Computed values

Q: What does r2SCAN give for defect chalcopyrite ZnGa2Se4?
A: The atomic volume is 24.2 A^3/atom.

Task: estimate the rev-vdW-DF2 result for CdIBr [P3m1].
Answer: mass per unit volume 5.44 g cm⁻³ and energy above the convex hull of competing phases 13 meV atom⁻¹

Task: estimate the r2SCAN result for monoclinic Ca2TiGeO6 [P21/c, monoclinic].
Answer: high-frequency dielectric constant 4.76, lowest Γ-point optical vibrational wavenumber 106 cm⁻¹, maximum phonon frequency ω_max at Γ (with NAC) 824 cm⁻¹, lowest polar phonon frequency 106 cm⁻¹ and static birefringence 2.06

Task: estimate the r2SCAN+rVV10 result for trigonal NaPbLaF6 [P3, trigonal].
Answer: magnetic moment 0.00 μ_B/atom

Task: estimate the PBEsol result for tetragonal LaZn2Sn2 [I4/mmm, tetragonal].
Answer: magnetic moment 0.00 μ_B/atom

Q: What does r2SCAN+rVV10 give for rhombohedral MgAl2S4 [R-3m, rhombohedral] (remark: or more)?
A: The highest hole effective mass in any crystal direction is 50 m0.

Task: estimate the r2SCAN result for Ba2LuSbO6 [Fm-3m].
Answer: average energy of the polar LO modes 57 meV

Q: What does self-consistent phonons (a learned potential corrected by PBEsol, on DFT's structure as the potential relaxed it when warm) give for cubic perovskite CsCaBr3 (temperature: 300)?
A: The lowest static phonon frequency in the supercell at 300 K from SCPH with a PBEsol-corrected machine-learning potential is -3 cm⁻¹, the static frequency of the softest cell-doubling phonon at 300 K (SCPH, PBEsol-corrected potential) is -3 cm⁻¹, the lowest optical phonon frequency at Γ in the static limit at 300 K from SCPH with a PBEsol-corrected interatomic potential is 38 cm⁻¹, the static frequency of the lowest zone-centre optic mode, provided it is polar, at 300 K from SCPH using a potential corrected to PBEsol is 38 cm⁻¹, the lattice anharmonicity σ from SCPH at 300 K, structure optimised using a machine-learned force field with a PBEsol correction is 0.40 and the V(300 K) from SCPH with a PBEsol-corrected MLIP is 36.74 A^3/atom.

Task: estimate the isotropic Eliashberg theory in PBEsol result for HfTi2N3 [P-3m1].
Answer: Tc (isotropic Migdal–Eliashberg) 7.1 K

Task: estimate the r2SCAN result for Ba5Ac2Nb16O40 [Pm].
Answer: atomic volume 13.8 A^3/atom

Task: estimate the r2SCAN+U result for monoclinic Fe2O3 [P21/c, monoclinic].
Answer: spin-phonon shift Δωs-ph at q = 0 46 cm⁻¹ and lowest zone-center optical mode frequency found in either magnetic configuration 91 cm⁻¹

Task: estimate the r2SCAN+rVV10 result for YTl3O [P4/nmm].
Answer: mass per unit volume 9.96 g cm⁻³, energy above the convex hull of competing phases 31 meV atom⁻¹, cohesive energy (E_coh) 4.22 eV per atom and electronic DOS g(EF) 0.37 per eV per atom

Q: What does r2SCAN, from the Fermi surface give for monoclinic Ti3Ni16Ru4P6 [C2, monoclinic]?
A: The mean plasma frequency is 1.09 eV.

Task: estimate the HSE06 result for tetragonal ZnGa2GeN4 [I-42m, tetragonal].
Answer: computed electronic band gap 3.00 eV
As measured, ZnGa2GeN4 (alloy, P63mc) has a band gap of 3.02 eV.

Q: What does r2SCAN give for tetragonal K2MgPd2 [P4/nmm, tetragonal]?
A: The mass per unit volume is 2.80 g cm⁻³, the energy above the convex hull of competing phases is 51 meV atom⁻¹, the cohesive energy (E_coh) is 2.62 eV per atom and the electronic DOS g(EF) is 0.40 per eV per atom.

Q: What does r2SCAN+rVV10 give for RbTl2Cr3O12 [C2/m]?
A: The lowest Γ-point optical vibrational wavenumber is 12 cm⁻¹ and the maximum phonon frequency ω_max at Γ (with NAC) is 1032 cm⁻¹.